First-principles data

crystal; space group; case; method; remark; result; experiment
WS2; -; sheet, +1.5% biaxial strain in its plane; MACE-MPA-0 (machine-learned potential); without LO-TO splitting; highest phonon wavenumber at q = 0 (without LO–TO splitting) 412 1/cm; -
NaBr2F; P4/mmm, tetragonal; -; HSE06; -; computed energy gap 1.5 eV; -
WMoS3Se; P3m1; -; GFN1-xTB (tight binding); -; computed energy gap 0.7 eV; -
MgSiPAs; R3m; -; PET-MAD-S 1.6 (machine-learned potential); -; heat of formation -0.2 eV per atom; -
SnGe; I-4m2; at 6 GPa; PBEsol; -; cell volume per atom 21 Å^3/atom; -
TiNb3Mo2C3; P3m1; -; PET-OMat-S (machine-learned potential); -; heat of formation -0.4 eV per atom; -
ordered Hf0.5Zr0.5Se2; P-4m2, tetragonal; -; MACE-MPA-0+D3(BJ) (machine-learned potential); -; heat of formation -1.1 eV per atom; -
In4Te2SeS; P3m1; +6.75% shear strain between [0001] and [1-100]; B3LYP; doubtful: the step to a band edge, which was taken from another method's bands, may not hold here; computed minimum direct energy gap 0.982 eV; -
cubic Ca3NAs; -; -; r2SCAN; -; cell volume per atom 21 Å^3/atom; Ca3NAs (Pnma): volume 21.54 Å³/atom (diffraction)
Pt2NiCuAl5; P3m1; -1.5% uniaxial strain along [0001]; PBEsol; -; "density of states N(E) averaged over approximately EF ± 0.2 eV 0.513 states/eV per atom; σ (uniaxial, tension positive) -0.276 GPa"; -
Ga3Al2As4Sb; R3m; -0.8% biaxial strain in the (0001) plane; PBEsol; -; cell volume per atom 24 Å^3/atom; -
Sc2InGaS6; Cm, monoclinic; +2% (001) biaxial strain, out-of-plane dimension fixed; LDA; -; computed minimum direct energy gap 1.580 eV; -